Fe2CoPd5 (space group P4/mmm), +1.5% biaxial strain in the (100) plane / WC / calculated band-gap energy 0.00 eV
rhombohedral holmium dysprosium vanadium boride HoDy<sub>4</sub>V<sub>2</sub>B<sub>6</sub> (space group R-3m) / PBE / mean atomic volume 16.0 Å^3/atom
orthorhombic NiAl<sub>2</sub> intermetallic (space group Immm), -0.8% biaxial strain in the (001) plane / PBEsol / lowest optical-branch frequency at the BZ center (negative for an imaginary mode) 215.3 cm^-1
NbTiN2 (space group P4/mmm), on the lattice of HfTiN2 / rev-vdW-DF2 / C<sub>13</sub> 112.4 GPa / C<sub>33</sub> 542.2 GPa / C<sub>44</sub> 116.8 GPa / Poisson's ratio from the Hill-averaged bulk and shear moduli 0.255 / polycrystalline P-wave velocity 8.276 km s⁻¹ / shear sound speed (polycrystalline) 4.743 km s⁻¹
orthorhombic Ti<sub>5</sub>NiBSi<sub>2</sub> (space group Amm2), +2% biaxial strain in the (001) plane / rSCAN / DOS within ~0.2 eV of E<sub>F</sub> 0.859 states/eV per atom / strain energy 8.672 meV atom⁻¹ / mean biaxial stress (tension positive) 5.595 GPa
rhombohedral Sr<sub>2</sub>NF (space group R-3m) / PBE+D2 / calculated band-gap energy 1.47 eV
Rb2Sc2Cr2O7 (space group P-3m1) / PBE+U / ΔH<sub>f</sub> -2.33 eV per atom
pyrite-type ZnSe<sub>2</sub>, -3% uniaxial strain along [110] / PBEsol / mean atomic volume 20.0 Å^3/atom
tetragonal niobium phosphide NbP (space group I4<sub>1</sub>md), +1.5% uniaxial strain along [001] / optB88-vdW / mean atomic volume 16.4 Å^3/atom
face-centered cubic Pd / r2SCAN / bulk modulus K 186 GPa [observed: bulk modulus 190 GPa (powder, X-ray diffraction in a diamond anvil cell to 80 GPa)]
trigonal Sc<sub>2</sub>Ge<sub>2</sub>S<sub>5</sub> (space group P-3m1) / LDA / calculated band-gap energy 0.72 eV
orthorhombic ScBN<sub>2</sub> (space group Pna2<sub>1</sub>), at 5 GPa / r2SCAN / crystal density 3.890 g/cc / average nearest-neighbor distance 1.683 Å / minimum distance from Sc to any other atom 2.022 Å